Computed values

A15 V3Ge, ε_[110] = +2.4%, uniaxial / DFT-HSE06 / near-Fermi-level density of states (DOS, window half-width ≈ 0.2 eV) 0.851 states/eV per atom / energy difference ΔE with respect to the unstrained lattice 2.656 meV/atom / uniaxial stress (tension positive) 4.725 GPa
tetragonal Au5Sn2 (space group No. 123) / M06-SX / near-Fermi-level density of states (DOS, window half-width ≈ 0.2 eV) 0.236 states/eV per atom
Ni3Sb (space group P63/mmc) / RPA@r²SCAN / formation energy per atom -0.13 eV atom⁻¹; vs measured: Ni3Sb (δ, Pmmn): formation enthalpy -75.3 kJ/mol, or -0.195 eV/atom
trigonal MgCO3 (space group No. 150), ε_[0001] = -1%, uniaxial / DFT-r2SCAN / a-axis lattice constant 4.625 angstrom / length of lattice vector c 7.538 angstrom / crystallographic density Dx 3.008 g/cm3 / mean nearest-neighbor separation 1.451 angstrom / shortest center-to-vertex distance in the Mg coordination polyhedron 2.085 angstrom / distance from magnesium to the furthest atom in its first coordination sphere 2.126 angstrom; vs measured: unstrained MgCO3 (magnesite, R-3c): density 3 g/cm³ (288 to 293 K)
orthorhombic CdMnTe2 (space group No. 25) / MACE-MPA-0 (machine-learned potential) (remark: not the ground state) / lowest Γ-point phonon frequency excluding acoustic modes (imaginary reported as negative) 25.87 cm-1
tetragonal SrMgZnSi2 (space group No. 119) / DFT-PBEsol (remark: without LO-TO splitting) / highest phonon wavenumber at q = 0 (without LO–TO splitting) 400 cm-1
trigonal RaInO6I (space group No. 149), at the lattice parameters of RaAlO6I / HSE06+BSE / ground-state direct-exciton binding energy 1.200 eV / BSE refractive index at 589 nm 1.856
monoclinic B2Al2NP3 (space group No. 5) / DFT-r2SCAN / calculated minimum direct band gap 0.582 eV
LaIrBiO6 (space group P312) / DFT-r2SCAN / near-Fermi-level density of states (DOS, window half-width ≈ 0.2 eV) 0.355 states/eV per atom / spin polarization near the Fermi level -96.33 % / highest spin moment of any atom 0.559 μ_B
La4PtIn3 (space group Pmm2) / DFT-r2SCAN / lowest Γ-point phonon frequency excluding acoustic modes (imaginary reported as negative) -26.90 cm-1
orthorhombic PtGe / DFT-PBEsol / formation energy per atom -0.51 eV atom⁻¹; vs measured: formation enthalpy -91 kJ/mol, or -0.47 eV per atom (by direct synthesis calorimetry)
tetragonal BeLiAgGeS4 (space group No. 82) / DFT (LDA) / cell volume per atom 18.0 A^3/atom